Calculated properties

r2SCAN+U+rVV10 gives Br3 Cl4 Mn2 Tl3 [No. 71] a calculated energy gap of 3.60 eV.
r2SCAN+rVV10 gives C34H32N2O4 [P-1] a calculated energy gap of 1.97 eV.
hybrid DFT (HSE06) gives C20H14SSe [P-1] a calculated energy gap of 4.51 eV.
hybrid DFT (HSE06) gives Rb3WCl2F6 [P-3m1] a calculated energy gap of 2.21 eV.
DFT (r2SCAN) predicts that Au7 Gd3 Sn3 [No. 176] has a calculated energy gap of 0.00 eV.
hybrid DFT (HSE06) predicts that Ag3 Ho1 S6 Y2 [No. 12] (remark: 4f levels left out) has a calculated energy gap of 2.98 eV.
DFT (r2SCAN) gives Ca1 In1 Zn1 [No. 62] a calculated energy gap of 0.00 eV.
hybrid DFT (HSE06) gives Sr3GaRhO6 [R-3c] a calculated energy gap of 3.92 eV.
hybrid DFT (HSE06) predicts that Fe2V3Sb(PO4)6 [P1] has a calculated energy gap of 3.04 eV.
r2SCAN+rVV10 gives Ba3 S5 Zr1 [No. 140] a calculated energy gap of 1.81 eV.
DFT (r2SCAN) gives Ba1 Li2 Nb2 O7 [No. 12] a calculated energy gap of 2.33 eV.
hybrid DFT (HSE06) gives K2 O6 Rb3 Te1 [No. 12] a calculated energy gap of 0.66 eV.
hybrid DFT (HSE06) gives K3Ag2ZnF9 [C2/m] a calculated energy gap of 0.18 eV.
DFT (r2SCAN) gives Ba1 F6 Ga1 Rb1 [No. 163] a calculated energy gap of 6.72 eV.
hybrid DFT (HSE06) predicts that Br6 Er1 Rb1 Sr1 [No. 163] (remark: 4f levels left out) has a calculated energy gap of 5.97 eV.
hybrid DFT (HSE06) predicts that Cl6 Ga1 Na1 Rb2 [No. 164] has a calculated energy gap of 4.73 eV.
hybrid DFT (HSE06) gives C2H8Cl5Hg2N [No. 14] a calculated energy gap of 3.78 eV.
hybrid DFT (HSE06) gives Ba2Cu2IrO6 [R-3m] a calculated energy gap of 0.61 eV.
hybrid DFT (HSE06) gives LiTaO3 (lithium tantalate) [No. 63] a calculated energy gap of 4.16 eV. In the lab, LiTaO3 (R3c) shows a band gap of 4.64 eV (optical absorption edge).
hybrid DFT (HSE06) gives K3TlNp2O9 [P-3m1] a calculated energy gap of 2.90 eV.
GW (G0W0 from r2SCAN) gives ScAl7N8 [Cm] a calculated energy gap of 5.95 eV.
DFT (r2SCAN) predicts that Co1 Ir2 La8 Ni1 [No. 65] has a calculated energy gap of 0.00 eV.
DFT (r2SCAN) gives Ir1 Ni2 [No. 8] a calculated energy gap of 0.00 eV.
hybrid DFT (HSE06) predicts that anti-Ruddlesden-Popper Ca4Sb2O [No. 139] has a calculated energy gap of 1.54 eV.